crystal & space group & case & functional & remark & result & observed \\
\hline
CuCrO2 & R-3m & - & r²SCANh & - & stiffness matrix element C33 507 GPa; stiffness matrix element C44 30.3 GPa; stiffness matrix element C66 84.9 GPa & C33 470 GPa (experimental value quoted from Aktas et al.) \\
HgIn$_{2}$Te$_{4}$ & I$\bar{4}$2m & - & HSE06 hybrid DFT & - & compression modulus 25 GPa & bulk modulus 29.9 GPa (defect stannite, single crystal, ultrasonic pulse superposition) \\
NaCl & - & - & RPBE & - & high-frequency relative permittivity 2.36 & electronic permittivity 2.25 (NaCl structure, square of refractive index) \\
1T-CrTe$_{2}$ & - & - & HSEsol & - & formation energy from the elements -0.37 eV/atom & - \\
SrIn$_{2}$As$_{2}$ & P6$_{3}$/mmc & - & rVV10 & - & stiffness matrix element C33 79.3 GPa; stiffness matrix element C44 24.4 GPa; stiffness matrix element C66 28.7 GPa & - \\
rock-salt EuSe & Fm$\bar{3}$m & - & rVV10 & - & formation energy from the elements -2.05 eV/atom & formation enthalpy -392.5 kJ/mol \\
NaYbS$_{2}$ & R$\bar{3}$m & - & r²SCAN+rVV10 & - & binding energy per atom relative to free atoms 4.31 eV/atom & - \\
Nb$_{2}$SnC MAX phase & P6$_{3}$/mmc & - & optB88-vdW & - & orientation-averaged shear modulus G 78.7 GPa; polycrystalline Young's modulus E 203 GPa; effective isotropic Poisson ratio 0.291; stiffness matrix element C11 249 GPa; stiffness matrix element C12 99.7 GPa; stiffness matrix element C13 129 GPa & Young's modulus 216 GPa \\
RuGa$_{2}$ & Fddd & - & DFT (PBE) & - & V/N 14.5 Å³ per atom & - \\
InSb & - & - & SCAN & - & length of lattice vector a 6.528 Å & a = 6.479 Å (sphalerite, 298 K) \\
BaSnS$_{2}$ & P2$_{1}$/c & on the r2SCAN+rVV10 structure & r²SCANh & - & calculated min. direct gap 2.66 eV & band gap 2.4 eV (monoclinic) \\
MnPSe$_{3}$ & R$\bar{3}$ & - & revTPSS & it relaxed far from the starting structure & spin moment per Mn atom 4.26 Bohr magnetons & ordered moment 4.67 μB (for Mn, give or take 0.15, at 15 K, by neutron total scattering, on a powder) \\
A15 V$_{3}$Sn & Pm$\bar{3}$n & - & HSEsol & - & calculated band gap 0.13 eV & band gap 0 eV (A15, a metal, no gap) \\
Ba$_{2}$BiInS$_{5}$ & Cmc2$_{1}$ & - & r2SCAN meta-GGA & - & calculated band gap 1.82 eV & band gap 1.55 eV \\
cassiterite (SnO$_{2}$) & - & - & HSE06 hybrid DFT & - & formation energy from the elements -1.69 eV/atom & formation enthalpy -577.6 kJ/mol (298 K) \\
D03 Fe$_{3}$Si & - & - & AM05 & - & compression modulus 225 GPa & - \\
CsCl-type TlBr & - & - & OFR2 & - & length of lattice vector a 3.928 Å & a = 3.97 Å (cubic) \\
zinc-blende GaN & F-43m & - & r²SCAN+D4 & - & frequency of the highest optical mode at Γ with LO–TO splitting 743 cm^-1; LO(Γ) frequency 743 cm^-1 & zone-centre LO phonon 92.1 meV (zinc blende, single crystal, 300 K) \\
NaCl-type SrS & - & - & optB88-vdW & - & zone-center TO phonon frequency 186 cm^-1 & zone-centre TO phonon 185 cm⁻¹ \\
Na$_{7}$Co$_{2}$O$_{6}$ & C2/c & - & vdW-DF3-opt2 & - & V/N 14.1 Å³ per atom & volume 14.47 Å³/atom (diffraction) \\
CdSnP$_{2}$ chalcopyrite & - & on the r2SCAN+rVV10 structure & HSE06 with spin-orbit coupling & - & calculated min. direct gap 1.19 eV & band gap 1.17 eV (chalcopyrite, direct, lowest interband transition A) \\
As1 Se2 Tl1 & P2₁/c, No. 14 & - & HSE06 hybrid DFT & it relaxed far from the starting structure & V/N 30.9 Å³ per atom & volume 27.29 Å³/atom (293 K, diffraction) \\
KZn4(BO3)3 & P2/c & - & HSEsol & - & formation energy from the elements -2.10 eV/atom & - \\
beta-GeTe & - & - & DFT-LDA & - & V/N 25.2 Å³ per atom & volume 26.81 Å³/atom (diffraction) \\
orthorhombic perovskite CaZrO$_{3}$ & - & - & revPBE+D3 & - & compression modulus 153 GPa & bulk modulus 154 GPa (GdFeO3-type perovskite, isothermal, from high-pressure compression) \\
orthorhombic LaGaO$_{3}$ & - & - & revPBE+D3 & - & orientation-averaged shear modulus G 79.6 GPa; polycrystalline Young's modulus E 205 GPa; effective isotropic Poisson ratio 0.287; stiffness matrix element C11 241 GPa; stiffness matrix element C12 99.8 GPa; stiffness matrix element C13 105 GPa & - \\
Sn$_{4}$As$_{3}$ & R$\bar{3}$m & - & LAK & the same as without the splitting, since it is a metal in LAK & frequency of the highest optical mode at Γ with LO–TO splitting 173 cm^-1 & - \\
hcp Cd & - & - & SCAN & - & orientation-averaged shear modulus G 24.9 GPa; polycrystalline Young's modulus E 64.5 GPa; effective isotropic Poisson ratio 0.296; stiffness matrix element C11 136 GPa; stiffness matrix element C12 50.4 GPa; stiffness matrix element C13 36.8 GPa & shear modulus 24.5 GPa (293 K), Young's modulus 55 GPa (298 K), Poisson's ratio 0.3 (isotropic), C11 110 GPa (hexagonal, single crystal, 293 K, isothermal), C12 39.8 GPa (hcp, single crystal), C13 40.6 GPa (hcp, single crystal) \\
skutterudite EuRu$_{4}$Sb$_{12}$ & - & - & r2SCAN meta-GGA & - & V/N 24.0 Å³ per atom & - \\
NiPS$_{3}$ & C2/m & - & revPBE+D3 & D3 may have made this false; in its own antiferromagnetic order & net magnetic moment μ 0.00 Bohr magnetons per atom & - \\
K$_{2}$Hg(CN)$_{4}$ & Fd$\bar{3}$m & - & DFT-LDA & - & compression modulus 21 GPa & - \\
Er & P6$_{3}$/mmc & - & BEEF-vdW & - & V/N 30.7 Å³ per atom & volume 30.50 Å³/atom (43 K, diffraction) \\